DFT results

Compound & Symmetry & Case & Theory & Remark & Result & measured \\
\hline
C6H6INO & P21 & at 1.5 GPa & RS-DDH & doubtful: the cell may not be fully relaxed & calculated smallest direct gap 5.606 eV & - \\
CoSi2 & No. 58 & - & N12 & doubtful: it relaxed to a cell whose proportions differ from the given one's by over 8% & formation energy from the elements -0.45 eV atom⁻¹ & CoSi2 (Fm-3m): formation enthalpy -0.356 eV/atom (298 K) \\
Sc6WO12 & No. 148 & at a pressure of 1.5 GPa & M11 & - & calculated bandgap energy 10.17 eV & - \\
CoPdNi5 & No. 44 & - & DFT-PBEsol & - & net magnetic moment μ 0.75 μB/atom & - \\
Pd4AgAuSn2 & No. 129 & - & DFT (LDA) & - & density of states N(E) averaged over approximately EF ± 0.4 eV 0.426 states/eV per atom & - \\
Sc4Mn2Fe2Si3Ge & No. 6 & biaxially strained by -1.5% in the (010) plane & DFT-HSE06 & - & density of states N(E) averaged over approximately EF ± 0.4 eV 0.341 states/eV per atom; spin polarization near the Fermi level -35.43 %; maximum local spin moment 3.915 μ_B & - \\
MoIrSi & No. 62 & - & mBEEF & doubtful: it includes the strain energy of another functional's geometry & formation energy from the elements -0.50 eV atom⁻¹ & - \\
V8Ir & No. 139 & - & PET-OMat-S (machine-learned potential) & - & V/N 13.5 Å^3/atom & - \\
C38H40Cl6N6O2S2 & P-1 & at 1 GPa & rVV10 & - & a 7.981 Å; length of lattice vector b 9.500 Å; length of lattice vector c 13.71 Å; density ρ 1.581 g/cc; mean nearest-neighbour distance 1.204 Å; minimum first-shell coordination distance d_min of Cl 1.779 Å & C38H40Cl6N6O2S2 (P-1): a = 8.365, b = 10.028, c = 14.09 Å (single crystal, 173 K, single-crystal X-ray diffraction, on the paper's own axes) \\
CB4Cl6O & No. 160 & applied [0001]–[11-20] shear of +1.5% & HSE06+D3 & - & calculated smallest direct gap 5.471 eV; ΔE vs. the undeformed cell 0.035 meV atom⁻¹; shear stress 0.036 GPa & - \\
Ag8Si & No. 139 & - & MACE-MPA-0 (machine-learned potential) & - & formation energy from the elements 0.07 eV atom⁻¹ & - \\
La3AsS & P21/m & - & DFT-HSE06 & - & density of states N(E) averaged over approximately EF ± 0.2 eV 0.716 states/eV per atom & - \\
Be3Hg3SeTe5 & P3m1 & - & DFT-r2SCAN & - & a 4.241 Å; length of lattice vector c 21.43 Å; density ρ 6.695 g/cc; mean nearest-neighbour distance 2.521 Å; minimum first-shell coordination distance d_min of Se 2.214 Å; longest center-to-vertex distance in the Se coordination polyhedron 2.214 Å & - \\
Ta16AlGa & No. 12 & at a pressure of 2.5 GPa & DFT-r2SCAN & - & density of states N(E) averaged over approximately EF ± 0.4 eV 0.905 states/eV per atom & - \\
TiNi3Al5 & No. 44 & - & OFR2 & doubtful: it includes the strain energy of another functional's geometry & formation energy from the elements -0.41 eV atom⁻¹ & - \\
Ni6AlTe2 & No. 107 & uniaxial [001] strain of +3%, laterally clamped & PET-OMat-S (machine-learned potential) & - & ΔE vs. the undeformed cell 5.877 meV atom⁻¹; σ (uniaxial, tension positive) 4.196 GPa & - \\
Ag2HfSeO6 & No. 225 & - & DFT-r2SCAN & - & electron band mass 0.47 mₑ & - \\
Mg4Pb4Te3SSe4 & No. 1 & - & DFT-PBEsol & - & formation energy from the elements -0.75 eV atom⁻¹ & - \\
Ga4In4As6BiSb & No. 6 & - & DFT-r2SCAN & - & ⟨dNN⟩ (In site, 4-fold coordination) 2.680 Å & - \\
Co4Ni3Pd & No. 10 & - & MACE-MPA-0 (machine-learned potential) & - & lowest Γ-point phonon frequency excluding acoustic modes (imaginary reported as negative) 89.72 cm^-1 & - \\
BSb & No. 136 & - & DFT-PBEsol & - & electron band mass 0.36 mₑ & - \\
Sr4N2FCl & R-3m & - & AM05 & - & electron band mass 0.34 mₑ & - \\
C5H4P2O3Se2 & No. 2 & - & DD-r²SCANH & - & calculated smallest direct gap 3.810 eV & - \\
FeRh2Se4 & No. 2 & - & PET-OMat-S (machine-learned potential) & - & V/N 18.8 Å^3/atom & - \\
FeBi2F8 & No. 12 & - & DFT-PBEsol & - & Debye temperature ΘD from the average sound velocity 272.8 K & - \\
Hf2FeN & P63/mmc & - & PET-OMat-S (machine-learned potential) & - & formation energy from the elements -0.85 eV atom⁻¹ & - \\
La2OSeF2 & No. 166 & at a pressure of 4 GPa & DFT-r2SCAN & - & hole eff. mass (directional harmonic avg.) 1.232 mₑ & - \\
Al2B6N5P3 & No. 156 & - & r²SCAN0 & - & calculated smallest direct gap 2.711 eV; median optical transition energy 9.377 eV & - \\
TaAsTe & No. 71 & - & DFT-HSE06 & - & formation energy from the elements -0.45 eV atom⁻¹ & - \\
LiScTe2 & No. 44 & - & DFT (LDA) & doubtful: it includes the strain energy of another functional's geometry & relative energy vs. P-3m1 ordering 39.95 meV atom⁻¹ & - \\
HfFe6Ge4Si2 & P6/mmm & - & DFT (LDA) & doubtful & net magnetic moment μ 0.00 μB/atom & - \\
AgYS2O8 & No. 12 & - & MACE-MPA-0 (machine-learned potential) & doubtful: it relaxed to a cell whose proportions differ from the given one's by over 8% & bulk modulus 24 GPa & - \\